Computed values

- CuC4H4O4·H2O [Pmn21]: HSE06 calculated direct gap Eg^dir 4.39 eV
- digallium pentatelluride [I4/m, tetragonal]: HSE06 calculated direct gap Eg^dir 1.55 eV [experiment: Ga2Te5 (I4/m): smallest direct gap 1.36 eV (film, optical absorption corrected for scattering)]
- Hg2BeTe3 [Imm2]: HSE06 calculated direct gap Eg^dir 0.93 eV
- Mg2BN2Br [R-3m]: HSE06 calculated direct gap Eg^dir 4.19 eV, calculated band-gap energy (incl. SOC) 3.92 eV
- As4Th3 [I-43d, cubic]: HSE06 calculated direct gap Eg^dir 0.74 eV [experiment: band gap 0.39 eV (experimental value quoted from Schoenes et al.)]
- BaSrO2 [R-3m]: HSE06 calculated direct gap Eg^dir 4.00 eV
- mercuric tellurite [P-1, triclinic]: HSE06 calculated direct gap Eg^dir 3.82 eV
- bismuth copper selenium oxide [P4/nmm, tetragonal]: HSE06 calculated direct gap Eg^dir 1.23 eV
- AgBi5S8 [C2/m, monoclinic]: HSE06 calculated direct gap Eg^dir 0.88 eV, density ρ 6.51 g/cc, energy relative to competing phases 4 meV per atom
- BiInMg2O6 [R3, rhombohedral]: HSE06 calculated direct gap Eg^dir 2.66 eV, calculated band-gap energy (incl. SOC) 2.62 eV
- Cs2H4Mg [I4/mmm, tetragonal]: HSE06 calculated direct gap Eg^dir 4.24 eV
- LiGe2N3 [Cmc21]: HSE06 calculated direct gap Eg^dir 4.38 eV, calculated band-gap energy (incl. SOC) 4.38 eV [experiment: band gap 3.9 eV (powder, diffuse reflectance), band gap 4.16 eV]
- Cd3Ga2Se6 [R3, rhombohedral]: HSE06 calculated direct gap Eg^dir 1.86 eV
- F2KLi [P4/nmm, tetragonal]: HSE06 calculated direct gap Eg^dir 9.14 eV
- Ag2GeMnS4 [I-4, tetragonal]: HSE06 calculated direct gap Eg^dir 2.34 eV, calculated band-gap energy (incl. SOC) 2.33 eV, density ρ 4.35 g/cc, energy relative to competing phases -9 meV per atom
- BaBeO4Si [Cm, monoclinic]: HSE06 calculated direct gap Eg^dir 6.38 eV, calculated band-gap energy (incl. SOC) 6.32 eV